Simulation summary

lithium nickel oxide (LiNiO₂) (#12) by DFT-HSE06 → calculated band gap 2.39 eV; vs experimental value: LiNiO2 (R-3m): band gap = 0.4 eV (powder)
zirconium(IV) nitride (Zr₃N₄) (#227) by r²SCANh → calculated band gap 1.58 eV; vs experimental value: Zr3N4 (cubic Th3P4 type, I-43d): band gap = 1.6 eV (direct; spectroscopy combined with theory, soft X-ray spectroscopy)
indium monoxide (InO) (#61) by DFT-HSE06 → calculated band gap 1.82 eV
Be2Zn7As6 (P21) by DFT-HSE06 → calculated band gap 0.66 eV
Nb₃TeIBr₃Cl₃ (#164) by r²SCAN+rVV10 → calculated band gap 0.89 eV
AgCuMgGeTe₄ (#82) by DFT-r2SCAN → calculated band gap 0.54 eV
ScAl₂V₈(BO₃)₁₁ (#155) by DFT-HSE06 → calculated band gap 2.99 eV
ZnBeTe₂ (#122) by G0W0 with spin-orbit coupling → calculated band gap 2.88 eV
Sc₂AuZn (#123) by DFT-r2SCAN → calculated band gap 0.00 eV
HgIn₂Se₂ (#164) by DFT-HSE06 → calculated band gap 1.07 eV
beryllium phosphide (Be₃P₂) (#122) by DFT-HSE06 → calculated band gap 1.39 eV
MoC₂ (#194) by r²SCAN+D4 → calculated band gap 0.00 eV
MgGa2Te4 (Pc) by DFT-HSE06 → calculated band gap 2.09 eV
KLiO2 (P63/mmc) by DD-r²SCANH → calculated band gap 5.84 eV
K₂LaMoO₅ (#62) by DFT-r2SCAN → calculated band gap 0.90 eV
ScIrTe3 (Pna21), no spin by DFT-r2SCAN → calculated band gap 0.00 eV